DFT results

| crystal | space group | method | remark | result | experiment |
|---|---|---|---|---|---|
| Au₂Ge₅Te₆Se₂ | P3̄m1, no. 164 | DFT (r2SCAN) | - | formation energy -0.04 eV per atom | - |
| AlScY₂O₆ | P2₁/c, no. 14 | DFT (r2SCAN) | - | hole self-trapping energy 0.45 eV; depth of the self-trapped hole's level 1.52 eV | - |
| Ag Σ11(113) with Y | - | DFT (PBE) | - | boundary energy 0.096 J/m²; work of separation 1.63 J/m²; segregation energy of the least bound solute -0.265 eV; boundary expansion 0.751 Å | - |
| ThSiSe | I4/mmm, no. 139 | r2SCAN+rVV10 | - | volume 23.4 Å³ per atom | - |
| BeZnTe₂ | Pna2₁, no. 33 | hybrid DFT (HSE06) | - | volume 25.4 Å³ per atom | - |
| Fe₃Mg₄Ca₄H₂₂ | P4̄3m, no. 215 | DFT (r2SCAN) | - | formation energy -0.47 eV per atom | - |
| Sr2ZnO2Cl2 | I4/mmm | an optimally tuned hybrid with spin-orbit coupling | - | calculated band gap 4.20 eV | band gap 3.66 eV (powder, 295 K, diffuse reflectance) |
| Ni₂LaSi₂ | P4/nmm, no. 129 | r2SCAN+rVV10 | - | net magnetic moment 0.00 μB per atom | - |
| β-thorium disilicide(101̄1) slab | - | DFT (PBE) | - | surface energy 0.94 J/m² | - |
| MoTh₂ | I4/mcm, no. 140 | r2SCAN+rVV10 | - | volume 26.2 Å³ per atom | - |
| Ru: the Ru(0001) surface with 3 N and 3 H added, and 1 Ru removed, structure 39696c | - | PBEsol | - | energy from the start -0.26 eV | - |
| Pb₂Pt₇Gd | I4/mmm, no. 139 | DFT (r2SCAN) | - | calculated band gap 0.00 eV | - |
| Cu₂O:Na (N_Na = 10^17.5 cm⁻³, T_growth = 450 °C, anion share = 1) | - | HSE06 defect energies with PBEsol corrections | - | acceptor level 0.145 eV | - |
| ZnCaSrF₆ | Cmc2₁, no. 36 | r2SCAN+U, scaled to measurement | - | energy of Mn²⁺'s emission from r2SCAN+U 1.95 eV | - |
| SnSe:Na (N_Na = 10^18.8 cm⁻³, T_growth = 300 °C, anion share = 1) | - | r2SCAN | an upper limit | log10 of the compensating charge per cm³ 12 | - |
| Rh₂NpGe₂ | I4/mmm, no. 139 | DFT (r2SCAN) | - | density 10.91 g/cm³; energy above competing phases -68 meV/atom; cohesive energy 5.43 eV/atom; states at Fermi level 0.45 per eV per atom | - |